Relaxed structures from a DFT study of F on S's site in WS2 (P63/mmc)

They can include metastable forms and reference structures, such as a clean host or a free molecule. Learned potentials proposed many of the starting structures, and made any amorphous part.

A periodic cell (FS35W18, charge -1), relaxed in r2SCAN+rVV10 with forces of up to 0.13 eV/Å left:
54
Lattice="9.5115 0 0 4.7557 8.2372 0 0 0 12.4942" pbc="T T T"
S 1.597 0.92 1.57
S 4.767 0.919 1.573
S 7.936 0.919 1.571
S 3.184 3.666 1.573
S 6.351 3.665 1.574
S 9.523 3.664 1.569
S 4.765 6.41 1.573
S 7.939 6.412 1.572
S 11.108 6.412 1.574
W 3.175 1.83 3.131
W 6.348 1.828 3.132
W 9.516 1.829 3.129
W 4.762 4.576 3.135
W 7.933 4.574 3.13
W 11.102 4.573 3.13
W 6.347 7.322 3.13
W 9.517 7.32 3.133
W 12.687 7.323 3.133
S 1.595 0.921 4.69
S 4.766 0.919 4.691
S 7.939 0.92 4.692
S 3.18 3.664 4.691
S 6.356 3.664 4.692
S 9.523 3.662 4.69
S 4.768 6.413 4.691
S 7.937 6.409 4.69
S 11.108 6.408 4.691
F 9.086 1.539 7.635
S 6.312 1.834 7.781
S 3.107 1.868 7.811
S 8.004 4.518 7.837
S 11.093 4.498 7.817
S 4.764 4.577 7.819
S 9.494 7.308 7.794
S 12.67 7.279 7.783
S 6.332 7.404 7.834
W 4.75 0.917 9.341
W 7.971 0.932 9.269
W 4.769 6.433 9.35
W 11.097 6.399 9.348
W 1.584 0.997 9.429
W 9.582 3.634 9.447
W 3.184 3.669 9.392
W 6.375 3.657 9.35
W 7.934 6.409 9.375
S 3.192 1.819 10.945
S 6.38 1.8 10.872
S 9.474 1.808 10.932
S 4.793 4.593 10.918
S 7.94 4.574 10.936
S 6.35 7.342 10.926
S 9.516 7.326 10.9
S 12.68 7.364 10.877
S 11.111 4.602 10.958
